RuCoInAl [P4mm] by MACE-MPA-0 (machine-learned potential) -> elastic constant C44 88.31 GPa, Poisson's ratio (Hill average) 0.286, longitudinal speed of sound in a polycrystal 5.240 km/s, transverse speed of sound in a polycrystal 2.870 km/s, elastic Debye temperature 391.4 K
La2ScLuO6 [Pm] by DFT-PBEsol -> volume 16.0 Å³/atom
AsTaF8 [Cmmm], at p = 1 GPa by HSE06@PBE -> theoretical smallest direct gap 4.491 eV
Tl2Ti3MnO9 [C2/m] by PBE+U -> net moment 0.20 μB/atom
La3FeAl2O9 [Cmmm] by DFT-PBEsol -> net moment 0.08 μB/atom
ordered AlP0.4As0.6 [R3m] by DFT-PBEsol -> theoretical smallest direct gap 2.102 eV
SrHfPt2 [Amm2] by PET-OMAD-S (machine-learned potential) -> lowest optical phonon at the zone centre (negative if imaginary) 62.80 cm⁻¹
VN (vanadium(III) nitride) [P6_3/mmc] by DFT-PBEsol -> density 6.501 g/cm³, mean distance to the nearest neighbour 2.032 Å, lattice constant a 2.741 Å, lattice constant c 5.099 Å, shortest distance from V to another atom 2.032 Å; vs expt.: VN (phase not stated): density = 6.13 g/cm³ (cubic)
SnAg2Cu [Fm-3m], at p = 12 GPa by DFT-PBE -> density of states within about 0.2 eV of the Fermi level 0.214 states/eV per atom
HfSSe [P3m1] by PET-MAD-S 1.6+D3(BJ) (machine-learned potential) -> lowest optical phonon at the zone centre (negative if imaginary) 122.4 cm⁻¹
InAs (indium monoarsenide) [P6_3/mmc] by DFT-PBEsol -> density 6.881 g/cm³, mean distance to the nearest neighbour 2.841 Å, lattice constant a 3.951 Å, lattice constant c 6.775 Å, shortest distance from In to another atom 2.841 Å; vs expt.: InAs (sphalerite, F-43m): density = 5.66 g/cm³
TiGeSi [Fdd2], biaxial ε∥ = -0.8%, (001) plane by DFT-PBE -> density of states within about 0.2 eV of the Fermi level 0.358 states/eV per atom, energy relative to the unstrained cell 2.368 meV/atom, mean in-plane stress, positive in tension -3.128 GPa
InGa2N3 [P63mc], -1.5% biaxial strain in the (0001) plane, other dimensions held by DFT-PBE -> mean distance to the nearest neighbour 1.978 Å, shortest distance from N to its first shell of neighbours 1.931 Å, longest distance from N to its first shell of neighbours 2.180 Å
Mg2TiSiO6 [R3] by DFT-PBEsol -> density 3.857 g/cm³, mean distance to the nearest neighbour 1.857 Å, lattice constant a 4.922 Å, lattice constant c 13.58 Å, mean distance from the Si site to its 6 nearest neighbours 1.811 Å
Bi2ScSbSe2Te4, ultrathin sheet by hybrid DFT (HSE06) -> theoretical band gap 1.31 eV
Ga3Al3N5As [Cm], biaxial ε∥ = -1%, (010) plane by DFT-PBE -> lattice constant a 12.20 Å, lattice constant b 3.323 Å, lattice constant c 7.798 Å, density 4.747 g/cm³, mean distance to the nearest neighbour 1.978 Å, shortest distance from Ga to its first shell of neighbours 1.960 Å
ScBi2FeO6 [R3], shear strain of +2.25% between the [11-20] and [0001] directions by PBEsol0 (remark: not the ground state) -> theoretical band gap 4.17 eV
Pd2Ni6GeSi7 [Pm], uniaxial [010] strain of -2.25% by DFT-PBEsol -> lattice constant a 7.820 Å, lattice constant b 3.308 Å, lattice constant c 7.864 Å, density 6.831 g/cm³, mean distance to the nearest neighbour 2.307 Å, shortest distance from Ni to its first shell of neighbours 2.241 Å
In2GaAlSb4 [R3m] by PBE+D3(BJ) -> theoretical band gap 0.00 eV
ZrGeO4 [I41/a], +1.5% uniaxial strain along [001] by SevenNet-l3i5 (machine-learned potential) -> energy relative to the unstrained cell 1.539 meV/atom, uniaxial stress, positive in tension 2.994 GPa
zhangpeishanite (BaFCl), at p = 2 GPa by DFT-PBE -> theoretical smallest direct gap 5.375 eV
zinc-blende AlP [F-43m], on the lattice of GaP by DFT (LDA) -> mean distance to the nearest neighbour 2.337 Å, mean distance from the Al site to its 4 nearest neighbours 2.337 Å
TaMoPt4Si6 [Pm], -0.8% uniaxial strain along [001] by DFT-PBE -> density of states within about 0.4 eV of the Fermi level 0.226 states/eV per atom, energy relative to the unstrained cell 0.755 meV/atom, uniaxial stress, positive in tension -1.976 GPa
B2 RuTi by optB88-vdW -> elastic constant C44 83.55 GPa, Poisson's ratio (Hill average) 0.293, longitudinal speed of sound in a polycrystal 6.522 km/s, transverse speed of sound in a polycrystal 3.529 km/s, elastic Debye temperature 479.2 K
NiSn [Pm-3m] by WC -> density of states within about 0.2 eV of the Fermi level 0.558 states/eV per atom, mean Fermi velocity 6.009 10⁵ m/s
Si2N2O [Cmc21], -4.5% biaxial strain in the (010) plane by DFT-PBEsol -> lattice constant a 8.529 Å, lattice constant b 5.619 Å, lattice constant c 4.649 Å, density 2.987 g/cm³, mean distance to the nearest neighbour 1.652 Å, shortest distance from O to its first shell of neighbours 1.620 Å; vs expt.: Si2N2O (Cmc21): a = 8.872, b = 5.492, c = 4.849 Å (diffraction, on the paper's own axes); unstrained Si2N2O (orthorhombic, Cmc21): density = 2.81 g/cm³ (theoretical (full) density)
NiPt [P-6m2], uniaxially strained by +3.6% along [0001], zero transverse strain by vdW-DF-C09 -> density of states within about 0.2 eV of the Fermi level 1.870 states/eV per atom, mean Fermi velocity 2.415 10⁵ m/s, spin polarisation near the Fermi level -76.75 %, largest spin moment on one atom 0.811 μB, uniaxial stress, positive in tension 11.40 GPa; vs expt.: unstrained Ni0.5Pt0.5 (alloy, Fm-3m): ordered moment = 0.28 μB (for Ni, magnetic diffuse neutron scattering)
NbTiV2O8 [Pm] by DFT-PBE -> volume 10.8 Å³/atom
normal spinel magnesium orthostannate, at p = 10 GPa by DFT (LDA) -> volume 10.4 Å³/atom
Nb2SSe2Te [P3m1], P3m1 ordering, 27% unlike pairs by rev-vdW-DF2 -> density of states within about 0.4 eV of the Fermi level 0.778 states/eV per atom, energy relative to the P3m1 order with 8% unlike pairs -3.003 meV/atom
Cu [I4/mmm], at 9 GPa by DFT-PBE -> density of states within about 0.2 eV of the Fermi level 0.304 states/eV per atom, mean Fermi velocity 10.93 10⁵ m/s, enthalpy relative to the hcp structure 27.84 meV/atom
hexagonal-diamond germanium, uniaxial [11-20] strain of +1% by revPBE -> volume 24.8 Å³/atom; vs expt.: unstrained Ge (Fd-3m): volume = 22.63 Å³/atom (diffraction)